Calculated properties

| compound | space group | system | functional | remark | maximum zone-center phonon frequency (no LO-TO splitting) [cm-1] | measured |
|---|---|---|---|---|---|---|
| TaNbMoP₃ | P3m1, #156 | - | PET-OMat-S (machine-learned potential) | without LO-TO splitting | 412 | - |
| VMoC | P3m1, #156 | - | PET-OMat-S (machine-learned potential) | without LO-TO splitting | 652 | - |
| Sc2Si | P63/mmc | - | PBEsol | without LO-TO splitting | 329 | - |
| cubic Mg₂Ge | - | - | PBEsol | without LO-TO splitting | 253 | - |
| NaCl-type CsF | - | at 2 GPa | PBEsol | without LO-TO splitting | 143 | CsF (Fm-3m): highest zone-centre phonon 127 cm⁻¹ (film, far-infrared transmission) |
| α-Zr | P6₃/mmc, #194 | at 4.5 GPa | PET-OMAD-S (machine-learned potential) | without LO-TO splitting | 180 | - |
| L12 TiPd3 | Pm-3m | - | r2SCAN | without LO-TO splitting | 215 | - |
| Ga2PSb | P3m1 | - | PBEsol | without LO-TO splitting | 340 | - |
| fluorite-type CoSi₂ | Fm3̄m, #225 | - | MACE-MPA-0 (machine-learned potential) | without LO-TO splitting | 316 | - |
| CaGaSnH | P3m1, #156 | - | PET-OMAD-S (machine-learned potential) | without LO-TO splitting | 1248 | - |
| Li₂MgIn | Fm3̄m, #225 | - | PBEsol | without LO-TO splitting | 337 | - |
| HfTi₂N₃ | I4/mmm, #139 | - | r2SCAN | without LO-TO splitting | 616 | - |